Simulation summary

HfZr2TiN4 (space group P2/m), Mo substituting for Zr (site 2 of 2), 1 in 8 by GGA-PBEsol → density of states within about 0.4 eV of the Fermi energy 0.350 states/eV per atom
MoSi₆W₂ (space group No. 12), As_Si (next to 2 Mo, 5 Si and 3 W), 1 in 30 by r2SCAN+rVV10 → density of states within about 0.4 eV of the Fermi energy 0.113 states/eV per atom
N₃Nb₂Ta (space group No. 187), (112̄0)-oriented surface, 5.9 Å film by PET-OMat-S (machine-learned potential) → specific surface energy 2.65 J/m^2
Mo₃S₂Te₆V (space group No. 25) by LDA → Hill shear modulus 27.26 GPa, VRH Young's modulus 68.12 GPa, ν (Hill average) 0.249
chalcopyrite AgGaSe₂ (space group No. 122), (110)-oriented surface, 8.4 Å film by r²SCAN → specific surface energy 0.34 J/m^2
Co2Al5 (space group C2/m), (001) surface, 11.9 Å film by LDA → vacuum work function 4.09 eV
AlF₅K₂ (space group No. 123) by GGA-PBEsol → mean atomic volume 16.1 Å³/atom; vs experimental value: volume = 16.45 Å³/atom (diffraction)
spinel Ga₂MgO₄, v_Ga⁰, 28-atom cell, from the pure elements by SevenNet-l3i5+D3(BJ) (machine-learned potential) → formation energy E_f 9.15 eV
Se₄SnW (space group No. 74) by LAK → density of states within about 0.4 eV of the Fermi energy 0.409 states/eV per atom
CdZnTe2 (space group P-4m2), neutral Zn vacancy, 32-atom cell, from the pure elements by GGA-PBEsol (remark: doubtful) → formation energy E_f 2.04 eV
C15 CaIr₂, Pt_Ir, 1 in 16 by revPBE → density of states within about 0.4 eV of the Fermi energy 0.837 states/eV per atom
ordered Ge₁.₅Si₁.₅N₄ (space group No. 174), v_Si⁰, 28-atom cell, from the pure elements by revTPSS (remark: doubtful: it includes the strain energy of another functional's geometry) → formation energy E_f 11.79 eV
L11 PdPt, (112̄0)-oriented surface, 7.0 Å film by PET-OMat-S (machine-learned potential) → specific surface energy 1.74 J/m^2
layered LiMoO₂ (space group No. 166), (112̄0)-oriented surface, 4.1 Å film by GGA-PBEsol → density of states within about 0.2 eV of the Fermi energy 0.493 states/eV per atom
Ge₆PbSi₅ (space group No. 8) by r²SCAN → ΔHf 0.10 eV atom⁻¹
ThGa (space group Pnma), neutral Th vacancy (site 2 of 2), 32-atom cell by r²SCAN → avg. 1NN radial relaxation around the defect (+ outward, − inward) -0.012 Å, greatest distance moved by any host atom 0.057 Å